- MoVS2Se2 (P3m1): r2SCAN+D3(BJ) (remark: without LO-TO splitting) highest-frequency Γ mode without LO–TO splitting 439 1/cm
- silicon(IV) sulfide (Ibam): r2SCAN (remark: without LO-TO splitting) highest-frequency Γ mode without LO–TO splitting 611 1/cm [observed: SiS2 (bulk chain structure of edge-sharing tetrahedra, Ibam): highest zone-centre phonon = 630 cm⁻¹ (Raman)]
- Be3MgSeTe3 (R3m), uniaxial strain ∥ [0001]: -1.6%: HSE06 (remark: without LO-TO splitting) highest-frequency Γ mode without LO–TO splitting 554 1/cm
- Ca4AsSbO (I4mm), under biaxial strain of +1.6% in the (100) plane: LDA (remark: without LO-TO splitting) highest-frequency Γ mode without LO–TO splitting 414 1/cm
- LiAg2BiCl6 (R3): r2SCAN+D4 (remark: without LO-TO splitting) highest-frequency Γ mode without LO–TO splitting 259 1/cm
- H4NF (P-43m), +4.5% shear strain between [110] and [001]: r2SCAN (remark: without LO-TO splitting) highest-frequency Γ mode without LO–TO splitting 3218 1/cm [observed: unstrained H4NF (P63mc): highest zone-centre phonon = 2876 cm⁻¹ (powder, Raman spectroscopy)]
- SrNiZnAl2 (I4mm): HSEsol (remark: without LO-TO splitting) highest-frequency Γ mode without LO–TO splitting 295 1/cm
- Mg3Sn2Te5 (C2/m): PBEsol (remark: without LO-TO splitting) highest-frequency Γ mode without LO–TO splitting 206 1/cm
- ordered Cd0.6Mg0.4S0.8Se0.2 (R3m): HSE06 (remark: without LO-TO splitting) highest-frequency Γ mode without LO–TO splitting 373 1/cm
- SrPdF6 (Fm-3m), under biaxial strain of +3% in the (001) plane: HSE06 (remark: without LO-TO splitting) highest-frequency Γ mode without LO–TO splitting 618 1/cm
- Cs2RbAlF6 (R-3), lattice fixed to that of Cs2RbRhF6: r2SCAN (remark: without LO-TO splitting) highest-frequency Γ mode without LO–TO splitting 534 1/cm
- Sb2SnSe5 (P1), under biaxial strain of -1.6% in the (001) plane: rVV10 (remark: without LO-TO splitting) highest-frequency Γ mode without LO–TO splitting 226 1/cm
- RuPd5 (P-62m), +3% uniaxial strain along [11-20]: HSE06 (remark: without LO-TO splitting) highest-frequency Γ mode without LO–TO splitting 213 1/cm
- magnesium metasilicate post-perovskite (Cmcm), +2% [010] uniaxial strain, lateral dimensions fixed: r2SCAN+D4 (remark: without LO-TO splitting) highest-frequency Γ mode without LO–TO splitting 825 1/cm [observed: unstrained MgSiO3 (R-3): highest zone-centre phonon = 802 cm⁻¹ (powder, 293 K, Raman spectroscopy)]
- NiSi2 (Fm-3m), +1% biaxial strain in the (001) plane: PBEsol (remark: without LO-TO splitting) highest-frequency Γ mode without LO–TO splitting 344 1/cm
- CsGaSe2 (C2/c), 1.5 GPa: PBEsol (remark: without LO-TO splitting) highest-frequency Γ mode without LO–TO splitting 289 1/cm
- InCrO2 (R-3m), under biaxial strain of +0.5% in the (11-20) plane: MACE-MPA-0 (machine-learned potential) (remark: without LO-TO splitting) highest-frequency Γ mode without LO–TO splitting 565 1/cm
- LiCaRuGa3 (R3m), under biaxial strain of -1.5% in the (0001) plane: PET-OMAD-S (machine-learned potential) (remark: without LO-TO splitting) highest-frequency Γ mode without LO–TO splitting 341 1/cm
- ordered In0.2Ga0.2Al0.6P (Imm2), under biaxial strain of +0.5% in the (001) plane: r2SCAN (remark: without LO-TO splitting) highest-frequency Γ mode without LO–TO splitting 466 1/cm
- MoW3 (Immm): PBEsol (remark: without LO-TO splitting) highest-frequency Γ mode without LO–TO splitting 253 1/cm
- ordered WTiS3.5Se0.5 (P3m1), under biaxial strain of +3% in the (0001) plane: rVV10 (remark: without LO-TO splitting) highest-frequency Γ mode without LO–TO splitting 390 1/cm
- Cr4Ru (I4/m), under biaxial strain of +2% in the (001) plane: PBEsol (remark: without LO-TO splitting) highest-frequency Γ mode without LO–TO splitting 284 1/cm
- MgCu2O4 (Pmna): PET-OMAD-S (machine-learned potential) (remark: without LO-TO splitting) highest-frequency Γ mode without LO–TO splitting 729 1/cm
- Ag2ZnSiS4 (I-4): PET-OMAD-S (machine-learned potential) (remark: without LO-TO splitting) highest-frequency Γ mode without LO–TO splitting 482 1/cm
- VGeBi (I4mm): HSE06 (remark: without LO-TO splitting) highest-frequency Γ mode without LO–TO splitting 250 1/cm
- AgCuSc2Se4 (I-42m), uniaxial strain ∥ [001]: +0.75%: r2SCAN (remark: without LO-TO splitting) highest-frequency Γ mode without LO–TO splitting 274 1/cm
- CaZn4 (I4/mmm): PBEsol (remark: without LO-TO splitting) highest-frequency Γ mode without LO–TO splitting 207 1/cm
- chalcopyrite CdSnSb2, under biaxial strain of +1.2% in the (100) plane: r2SCAN (remark: without LO-TO splitting) highest-frequency Γ mode without LO–TO splitting 176 1/cm
- NaGeSb (P6_3mc), (0001) biaxial strain, ε_∥ = +2%, ε_⊥ = 0: r2SCAN (remark: without LO-TO splitting) highest-frequency Γ mode without LO–TO splitting 218 1/cm
- BaAgGa3 (I4mm), under biaxial strain of +1.6% in the (001) plane: r2SCAN (remark: without LO-TO splitting) highest-frequency Γ mode without LO–TO splitting 162 1/cm
- NaAg3ZrSe4 (P-43m), (111) biaxial strain, ε_∥ = +2%, ε_⊥ = 0: PBEsol (remark: without LO-TO splitting) highest-frequency Γ mode without LO–TO splitting 270 1/cm
- wurtzite GaN (P63mc), +6.75% shear strain between [11-20] and [1-100]: PBEsol (remark: without LO-TO splitting) highest-frequency Γ mode without LO–TO splitting 677 1/cm [observed: unstrained GaN (P63mc): highest zone-centre phonon = 692 cm⁻¹ (300 K, inelastic x-ray scattering)]